Computed values

| Formula | Space group | System | Method | Atomic volume [Å^3/atom] | measured |
|---|---|---|---|---|---|
| LiNb36B24 | P4/m | no spin | r2SCAN | 12.6 | - |
| Ag8Bi7NbF32 | I4/mmm | - | r2SCAN0 | 14.8 | - |
| Zn2SnS4 | I-42m | - | r2SCAN+rVV10 | 22.0 | - |
| Sc3Fe2Si3 | Cmcm | no spin | r2SCAN | 15.6 | - |
| Sc3Ni2In3 | P-62m | - | r2SCAN | 18.9 | - |
| V15WP64 | C2 | - | r2SCAN | 16.5 | - |
| PrMn2O5 | Pbam | - | HSE06 | 11.7 | volume = 11.60 Å³/atom (diffraction) |
| betaII-lithium manganese silicate | - | - | r2SCAN | 10.4 | volume = 10.52 Å³/atom (295 K, diffraction) |
| Ni5GeSe2 | I4/mmm | - | r2SCAN | 14.8 | - |
| Ba3(AsO4)2 | R-3m | - | r2SCAN+rVV10 | 15.6 | volume = 15.63 Å³/atom (diffraction) |
| Hf2Ta3Si4 | P2_1/c | - | r2SCAN | 16.2 | - |
| Ge3As2Te6 | R-3m | - | rev-vdW-DF2 | 27.4 | - |
| TiSn2O4 | P4_2/mbc | - | r2SCANh | 15.3 | - |
| MnSn2I6 | C2/m | - | optB88-vdW | 35.9 | - |
| 1T-platinum disulfide | - | - | r2SCAN | 20.4 | volume = 18.26 Å³/atom (diffraction) |
| Mn16Rh15HgSi16 | Cm | - | r2SCAN | 14.1 | - |
| Ca3Ag3GeP2 | P-62m | - | r2SCAN | 20.3 | - |
| BaGd2PtO5 | P4/mbm | - | r2SCAN | 14.4 | volume = 14.40 Å³/atom (diffraction) |
| La15ScSi24O72 | P1 | - | r2SCAN | 14.3 | - |
| scheelite-type SrMoO4 | I41/a | - | r2SCAN+U | 14.6 | volume = 14.71 Å³/atom (diffraction) |
| CrPSe3 | C2/m | - | r2SCAN+rVV10 | 22.0 | - |
| LaCuI | C2/m | - | r2SCAN+rVV10 | 30.7 | - |
| BaPdTl | Pbcm | - | r2SCAN | 28.7 | - |
| LaAgO2 | R-3m | - | B3LYP | 20.1 | - |
| Li4NpO5 | I4/m | - | r2SCAN+U | 9.8 | - |
| MgRuGa2 | Cmcm | - | r2SCAN | 16.1 | - |
| Mg7Hg8CdO16 | C2/m | - | B3LYP | 14.2 | - |
| MgNi4As2 | P42/mnm | - | r2SCAN | 13.3 | - |
| Sc8C5 | C2/m | - | r2SCAN+rVV10 | 16.2 | - |
| quadruple perovskite YCu3Cr4O12 | - | - | r2SCAN+rVV10 | 9.4 | - |
| TcCuAl2 | P4/mmm | - | r2SCAN | 13.3 | - |
| PbFe2O(PO4)2 | Pmc2_1 | - | r2SCAN+U | 12.8 | - |